DFT results

Task: estimate the GGA-PBEsol result for Mn₃GaN [Pm3̄m, no. 221].
Answer: density of electronic states g(E) within roughly 0.2 eV on either side of the Fermi level 0.657 states/eV per atom, DOS spin polarization near E_F -27.64 % and largest single-site spin moment (m_max) 0.837 Bohr magnetons
Experimentally, Mn3GaN (Pm-3m) has an ordered moment of 2.34 μB (cubic, for Mn, 4.2 K).

Q: What does revTPSS give for In₂PBi [R3m, no. 160]?
A: The density of electronic states g(E) within roughly 0.2 eV on either side of the Fermi level is 0.151 states/eV per atom and the Fermi-surface average of v_F is 3.880 10⁵ m/s.

Q: What does GGA-PBE give for FeB [Pnma, no. 62] (spins ferromagnetic)?
A: The density of electronic states g(E) within roughly 0.2 eV on either side of the Fermi level is 0.764 states/eV per atom, the DOS spin polarization near E_F is -71.44 % and the largest single-site spin moment (m_max) is 1.249 Bohr magnetons.
Experimentally, FeB (Pnma) has an ordered moment of 1.1 μB (for Fe, 4 K, magnetisation).

Q: What does WC give for CoCu2 [Fm-3m]?
A: The density of electronic states g(E) within roughly 0.2 eV on either side of the Fermi level is 1.732 states/eV per atom, the DOS spin polarization near E_F is -78.12 %, the c11 is 152.4 GPa, the c12 is 141.3 GPa, the c44 is -3.16 GPa and the largest single-site spin moment (m_max) is 1.411 Bohr magnetons.

Q: What does GGA-PBE give for SiPb [P6₃mc, no. 186]?
A: The density of electronic states g(E) within roughly 0.2 eV on either side of the Fermi level is 0.073 states/eV per atom.

Q: What does GGA-PBEsol give for PdIrSi [Amm2, no. 38]?
A: The density of electronic states g(E) within roughly 0.2 eV on either side of the Fermi level is 0.441 states/eV per atom.

Task: estimate the MS2 result for KPdIn [F-43m] (at 4.5 GPa).
Answer: density of electronic states g(E) within roughly 0.2 eV on either side of the Fermi level 0.502 states/eV per atom

Task: estimate the r²SCAN result for NaBaSnBiO₆ [F4̄3m, no. 216] (remark: doubtful).
Answer: density of electronic states g(E) within roughly 0.2 eV on either side of the Fermi level 0.067 states/eV per atom

Task: estimate the GGA-PBE result for bcc Sn [Im-3m].
Answer: density of electronic states g(E) within roughly 0.2 eV on either side of the Fermi level 0.600 states/eV per atom, Fermi-surface average of v_F 14.30 10⁵ m/s, free-carrier plasma energy averaged over all directions 11.08 eV, orientationally averaged ρλ figure of merit 5.993 10⁻¹⁶ Ω m² and total energy relative to the beta-tin structure 26.01 meV per atom

Q: What does r²SCAN give for Ti₄VN₅ [R3̄m, no. 166] (+2.25% biaxial strain in the (11-20) plane, other dimensions held)?
A: The density of electronic states g(E) within roughly 0.2 eV on either side of the Fermi level is 0.489 states/eV per atom, the E(ε) − E(0) is 19.74 meV per atom and the average of the two in-plane principal stresses (tension taken as positive) is 14.75 GPa.

Q: What does WC give for TaTi₂C₃ [Immm, no. 71]?
A: The density of electronic states g(E) within roughly 0.2 eV on either side of the Fermi level is 0.274 states/eV per atom.

Task: estimate the r²SCAN result for NiAl [C2/m, no. 12].
Answer: density of electronic states g(E) within roughly 0.2 eV on either side of the Fermi level 0.489 states/eV per atom

Q: What does r2SCAN+rVV10 give for CuSn2ZnO4 [P4mm] (at 2 GPa)?
A: The density of electronic states g(E) within roughly 0.2 eV on either side of the Fermi level is 0.203 states/eV per atom.

Task: estimate the rev-vdW-DF2 result for In₄Se₃ [R3̄m, no. 166].
Answer: density of electronic states g(E) within roughly 0.2 eV on either side of the Fermi level 0.436 states/eV per atom

Q: What does r²SCAN give for CdPt₇ [Fm3̄m, no. 225] (remark: doubtful)?
A: The density of electronic states g(E) within roughly 0.2 eV on either side of the Fermi level is 1.042 states/eV per atom.

Task: estimate the r²SCAN result for SnTiN₂ [R3̄m, no. 166].
Answer: density of electronic states g(E) within roughly 0.2 eV on either side of the Fermi level 0.160 states/eV per atom and Fermi-surface average of v_F 3.005 10⁵ m/s